Calculated properties

1. CaSr2InO in #123: DFT-LDA calculated E_gap 0.0 eV
2. InAl4N3As2 in #119: MS1 average volume per atom 15 Å^3/atom
3. MnRh in Pm-3m, +2.4% biaxial strain in the (110) plane: AM05 average volume per atom 14 Å^3/atom [measured: unstrained MnRh (Pm-3m): volume = 14.10 Å³/atom (diffraction)]
4. Hg4SeTe3 in #25: GGA-PBEsol (remark: metallic, and in good metals electrons carry most of the heat; the lattice part leaves out scattering by electrons, so may be too high) lowest zone-centre optic mode frequency (negative when imaginary) 17.38 cm-1, lattice thermal conductivity at 300 K, averaged over x, y and z 1.005 W/(m K), average lattice thermal conductivity of the isotopically pure crystal at 300 K 1.006 W/(m K)